Simulation summary

Within DFT (PBE), GaAlP2 (P-4m2) (+1.6% uniaxial strain along [100]) (remark: without LO-TO splitting) is found to have a highest Γ-point phonon frequency of 423 cm^-1.
trigonal Hg₃Zn₃S₅Se (P3m1) was studied in Stillinger-Weber (force field) (remark: without LO-TO splitting), where its highest Γ-point phonon frequency equals 447 cm^-1.
Within DFT (PBEsol), tetragonal Au₂ZnSiSe₄ (I4̄) (remark: without LO-TO splitting) is found to have a highest Γ-point phonon frequency of 369 cm^-1.
Within DFT-LDA, tetragonal niobium phosphide (I4₁md) ((100) plane strained biaxially by -4.5%) (remark: without LO-TO splitting) is found to have a highest Γ-point phonon frequency of 428 cm^-1. In experiments on unstrained NbP (non-centrosymmetric body-centred tetragonal (NbAs type), I41md), the highest zone-centre phonon is 389.2 cm⁻¹ (single crystal, 300 K, polarized micro-Raman).
Within MACE-MPA-0 (machine-learned potential), cubic Pt₂AlO₄ (Fd3̄m) (remark: without LO-TO splitting) is found to have a highest Γ-point phonon frequency of 670 cm^-1.
Within EAM (force field), orthorhombic WMo (Cmmm) (uniaxially strained by -1.6% along [001]) (remark: without LO-TO splitting) is found to have a highest Γ-point phonon frequency of 276 cm^-1.
β-cobalt aluminide (at p = 10 GPa) was studied in DFT (PBE) (remark: without LO-TO splitting), where its highest Γ-point phonon frequency equals 358 cm^-1.
Within DFT (PBE), hexagonal TiReSi (P6̄2m) (uniaxially strained by +1% along [0001]) (remark: without LO-TO splitting) is found to have a highest Γ-point phonon frequency of 469 cm^-1.